Simulation summary

LDA+U run on BeZn₃TeS₃ [Imm2, No. 44], Cm ordered phase, 42% dissimilar pairs finished: m_e* = 0.26 m_e
PBEsol run on SrCoNiP₂ [C2, No. 5] finished: DOS within ~0.4 eV of E_F = 0.751 states/eV per atom, spin polarisation in the vicinity of the Fermi level = -1.55 %, highest spin magnetic moment among all atomic sites = 0.350 Bohr magnetons, relative energy vs. I4̄m2 ordering = -10.03 meV/atom
HSE06 run on NaAg2AlBr6 [Fm-3m] finished: calculated E_g = 2.11 eV
r²SCAN run on ordered Cd₀.₇₅Hg₀.₂₅Se₀.₅Te₀.₅ [Amm2, No. 38] finished: onset energy of strong light absorption (abs. coeff. 10/μm) = 2.030 eV, spectral reflectance at 589 nm = 27.44 %, n at 589 nm = 3.101, imaginary refractive index (589 nm) = 0.526, n at 193 nm = 2.062, imaginary refractive index (193 nm) = 1.806
PBEsol run on B19 MoRh [Pmma], +2% biaxial strain in the (100) plane finished: average volume per atom = 14.7 Å³/atom
EAM (force field) run on Co₄Pd₄PtCu₄ [I4/m, No. 87] finished: K_0 = 147 GPa
HSE06 run on Ga4SbAs3 [Cm], +3% uniaxial strain along [001] finished: average volume per atom = 24.8 Å³/atom
PBEsol run on ordered Nb₀.₈Ta₀.₂C [I4/m, No. 87], with the lattice vectors of Hf₄TaC₅ finished: DOS within ~0.2 eV of E_F = 0.390 states/eV per atom
evGW0@PBEsol run on Sr₂Hf₂ZrO₈ [C2/m, No. 12], with the lattice vectors of Ba₂Hf₂ZrO₈ finished: calculated E_g = 6.05 eV
PET-OMat-S (machine-learned potential) run on BaGe₃Te₄ [Pm, No. 6] finished: formation energy = -0.47 eV atom⁻¹
PET-OMat-S (machine-learned potential) run on Ag₄Cd₄Bi [I4/mmm, No. 139] finished: average volume per atom = 21.2 Å³/atom
OFR2 run on SrAg₂Al₂ [P4/nmm, No. 129] finished: average volume per atom = 21.5 Å³/atom
PBEsol run on Y₃GaO₆ [R3, No. 146] finished: calculated minimum direct band gap = 4.340 eV [measured: Y3GaO6 (Cmc21): band gap = 5.49 eV (powder, UV-visible absorption)]
PBEsol run on Ir₂CoNiAl₄ [P4/mmm, No. 123] finished: DOS within ~0.2 eV of E_F = 0.391 states/eV per atom
r²SCAN run on MnAuLi [I4mm], spins parallel finished: magnetization M = 1.41 μ_B/atom
mBEEF run on S [P2₁/c, No. 14], 6 GPa finished: calculated minimum direct band gap = 2.363 eV
r²SCAN run on ordered Ta₀.₅Nb₀.₅Ir₃ [P6̄m2, No. 187], ε_biax = +1.5% in the (0001) plane finished: DOS within ~0.2 eV of E_F = 0.350 states/eV per atom, E(ε) − E(0) = 14.38 meV/atom, avg. in-plane stress (+ = tension) = 9.904 GPa
WC run on C38-type MnAlGe finished: magnetization M = 0.58 μ_B/atom [measured: saturation moment per atom = 0.567 μB (Cu2Sb type, spontaneous moment)]
PBEsol run on BaSrGeS₄ [P2₁/m, No. 11], -2.4% axial strain in the [100] direction (remark: doubtful) finished: m_e* = 0.76 m_e
SG4 run on BaScGeF [P4/nmm, No. 129] (remark: doubtful) finished: orientationally averaged effective hole mass (harmonic average) = 0.981 m_e
PBEsol run on CsTlCl3 [Pm-3m] finished: average volume per atom = 32.4 Å³/atom
r²SCAN run on NiCu₂Sn₄ [R3̄m, No. 166] finished: formation energy = -0.01 eV atom⁻¹
LDA run on CsTmS₂ [P6₃/mmc, No. 194] finished: DOS within ~0.2 eV of E_F = 3.256 states/eV per atom, spin polarisation in the vicinity of the Fermi level = -94.78 %, highest spin magnetic moment among all atomic sites = 1.630 Bohr magnetons
PBEsol run on Ti2SiMoC4 [P3m1], -3% biaxial strain in the (0001) plane finished: average volume per atom = 11.7 Å³/atom
HSE06 run on Mo₂Co₃Pt₂Ni [I4̄m2, No. 119] finished: calculated E_g = 0.00 eV
rMS-RPBEl run on PdCu₄Ag [F4̄3m, No. 216] finished: DOS within ~0.2 eV of E_F = 0.409 states/eV per atom
r²SCAN run on Hf₂Co₃Si₄ [P3̄m1, No. 164] finished: calculated E_g = 0.00 eV
HSE06 run on orthorhombic ZnSiN₂ [Pna2₁, No. 33], under +5.4% shear between [100] and [010] finished: onset energy of strong light absorption (abs. coeff. 10/μm) = 6.161 eV, spectral reflectance at 589 nm = 12.38 %, n at 589 nm = 2.086, imaginary refractive index (589 nm) = 0.000, n at 193 nm = 2.729, imaginary refractive index (193 nm) = 0.221 [measured: ZnSiN2 (Pna21): refractive index = 2.18 (film, at 676.4 nm, in the basal plane, TM guided mode, assumed to be n_y)]
LDA run on TaMo₂S₃Se₃ [Cm, No. 8] finished: calculated E_g = 0.00 eV
rVV10 run on Bi₃S₄ [R3̄m, No. 166], ε_biax = +1.6% in the (0001) plane finished: DOS within ~0.2 eV of E_F = 0.355 states/eV per atom, E(ε) − E(0) = 3.356 meV/atom, avg. in-plane stress (+ = tension) = 1.350 GPa
HSE06 run on BaCuO₂ [Cmmm, No. 65], -0.8% axial strain in the [010] direction finished: E(ε) − E(0) = 0.705 meV/atom, axial stress under uniaxial loading (tensile positive) = -1.858 GPa
r²SCAN run on ordered Ga₀.₂In₀.₈As₀.₄Sb₀.₆ [I4̄m2, No. 119], +2% axial strain in the [100] direction finished: average volume per atom = 31.5 Å³/atom